DFT results

Ba in Ag at 900 K
functional: DFT-r2SCAN
Gibbs free energy of grain boundary segregation: -1.27 eV
minimum segregation energy: -1.60 eV
solute-induced volume change ΔV per solute atom: 26.1 Å³

LaOBr(001)/SnSe(010) [Cmcm]
functional: r2SCAN+rVV10
work of separation: 0.269 J m⁻²
minimum atom–atom distance between film and substrate: 3.62 Å
interfacial dipole energy: -0.185 eV

ZrTa2C2 [Immm, no. 71]
functional: DFT-r2SCAN
V/N: 13.9 Å³/atom

GaAs(110)/perovskite CaSnO3(001) heterostructure
functional: r2SCAN+rVV10 with HSE06 band edges
VBO (GaAs − CaSnO3): 3.57 eV
CBO (GaAs − CaSnO3): 0.671 eV

KBr(110) with a TiN(001) overlayer
functional: r2SCAN+rVV10
remark: this method failed a lab check: a work of adhesion's change between two substrates
work of separation: 0.360 J m⁻²
work of adhesion (limited to the metal's work of cohesion): 0.364 J m⁻²
Young–Dupré contact angle: 143 deg

SnSe2(0001)/Pd3P2S8(0001)
functional: r2SCAN+rVV10
work of separation: 0.104 J m⁻²
minimum atom–atom distance between film and substrate: 3.68 Å
interfacial dipole energy: 0.0696 eV

amorphous P2Ti2O9 on 4H-SiC
functional: r2SCAN with hybrid band edges
remark: a learned potential made the glass
valence-band offset ΔE_v (hole barrier): 1.90 eV

SrSn(111)/BaSnF6(11-20)
functional: r2SCAN+rVV10
remark: this method failed a lab check: work of separation
work of separation: 0.555 J m⁻²

V2Se9(110)/SnF4(001) heterostructure
functional: r2SCAN+rVV10 with HSE06 band edges
VBO (V2Se9 − SnF4): 4.34 eV
CBO (V2Se9 − SnF4): 0.333 eV

Ir(111)/TiSi2(010) [Fddd], coincidence cell 3
functional: r2SCAN+rVV10
work of separation: 5.32 J m⁻²
minimum atom–atom distance between film and substrate: 2.30 Å
contact potential difference Φ(Ir) − Φ(TiSi2): 0.964 eV

Pm-3m NbIr3(111) on Cmc21 Zn2PN3(100)
functional: r2SCAN+rVV10
remark: this method failed a lab check: work of separation
work of separation: 2.22 J m⁻²

N-terminated MoN(11−20) with an Au(001) overlayer
functional: r2SCAN+rVV10
work of separation: 0.990 J m⁻²
work of adhesion (limited to the metal's work of cohesion): 0.987 J m⁻²
Young–Dupré contact angle: 107 deg
film–substrate separation: 1.44 Å

P6422 TaSi2(0001) on Pm-3m ScF3(100), fit 2
functional: r2SCAN+rVV10 with HSE06 band edges
remark: this method failed a lab check: a barrier's change between two metals on one substrate
barrier height Φ_Bn: 1.41 eV
barrier height Φ_Bp: 7.38 eV

MgVO2 [R-3m, no. 166]
functional: DFT-r2SCAN
shear modulus: 121 GPa
Young's modulus of elasticity: 296 GPa

monolayer WSe2 on TiS2
functional: r2SCAN+rVV10
work of adhesion W_adh for rigid separation: 0.301 J m⁻²
vertical separation d_z at the interface: 3.33 Å
work function Φ of the contact: 5.93 eV
vacuum-level shift ΔE_vac upon sheet adsorption: -0.569 eV

AlGaN2(100) [wurtzite (11-20)]/K3P(10-10) heterostructure
functional: r2SCAN+rVV10 with HSE06 band edges
VBO (AlGaN2 − K3P): -2.38 eV
CBO (AlGaN2 − K3P): 1.14 eV

SrCdAsF [P4/nmm, no. 129]
functional: r2SCAN+rVV10
bulk elastic modulus: 57 GPa

NiSi/Ge(111) metal-semiconductor junction
functional: r2SCAN with HSE06 band edges
barrier height Φ_Bn: 0.578 eV
barrier height Φ_Bp: 0.0745 eV

IrO2(110)/tetragonal GeO2(100)
functional: r2SCAN+rVV10
minimum atom–atom distance between film and substrate: 1.91 Å
interfacial dipole energy: -0.757 eV

PbClF(001)/PbS(100) heterostructure
functional: r2SCAN+rVV10 with HSE06 band edges
VBO (PbClF − PbS): -3.23 eV
CBO (PbClF − PbS): 0.612 eV

c-BN
functional: DFT-HSE06
calculated minimum direct band gap: 10.61 eV
expt.: BN (hexagonal (layered), P63/mmc): smallest direct gap 6.42 eV (film, 300 K, photocurrent excitation spectroscopy)

SnSe2 on PtTeSe
functional: r2SCAN+rVV10 with HSE06 band edges
remark: this method failed a lab check: barrier for holes
VBO (PtTeSe − SnSe2): 0.879 eV

Hf3Te2(001)/Fe3Al2Si4(010)
functional: r2SCAN+rVV10
work of separation: 0.670 J m⁻²
minimum atom–atom distance between film and substrate: 2.72 Å
contact potential difference Φ(Hf3Te2) − Φ(Fe3Al2Si4): 0.118 eV

SnO2(100)/orthorhombic SrZrO3(001)
functional: r2SCAN+rVV10
work of separation: 2.71 J m⁻²
minimum atom–atom distance between film and substrate: 1.99 Å
interfacial dipole energy: 2.11 eV

Fm-3m PbS(110) on I41/amd ScPO4(100)
functional: r2SCAN+rVV10
work of separation: 0.739 J m⁻²
minimum atom–atom distance between film and substrate: 2.35 Å
interfacial dipole energy: -0.930 eV

ScB2(10-11)/WB2(0001)
functional: r2SCAN+rVV10
work of separation: 4.07 J m⁻²
minimum atom–atom distance between film and substrate: 2.13 Å
contact potential difference Φ(ScB2) − Φ(WB2): -1.09 eV

TiAl(110)/tetragonal GeO2(100)
functional: r2SCAN+rVV10
minimum atom–atom distance between film and substrate: 1.81 Å
interfacial dipole energy: -1.50 eV

MgF2(100)/InPS4(100) heterostructure, coincidence cell 2
functional: r2SCAN+rVV10 with HSE06 band edges
VBO (MgF2 − InPS4): -4.06 eV
CBO (MgF2 − InPS4): 2.10 eV

MgBr2(0001)/YCuS2(001) heterostructure
functional: r2SCAN+rVV10 with HSE06 band edges
VBO (MgBr2 − YCuS2): -2.28 eV
CBO (MgBr2 − YCuS2): 0.533 eV

Ir(001) on La2SiO5(100) (X1 oxyorthosilicate structure)
functional: r2SCAN+rVV10
film–substrate separation: 2.32 Å

Fm-3m CsF(110) on R-3m LaSb5O12(10-14)
functional: r2SCAN+rVV10
work of separation: 1.02 J m⁻²
minimum atom–atom distance between film and substrate: 2.02 Å
interfacial dipole energy: -2.80 eV

GaN/InxAl1−xN (x = 0.125) (substrate: In0.125Al0.875N(10−10))
functional: HSE06+SOC
remark: this method failed a lab check: barrier for holes
VBO (GaN − In0.125Al0.875N): 0.546 eV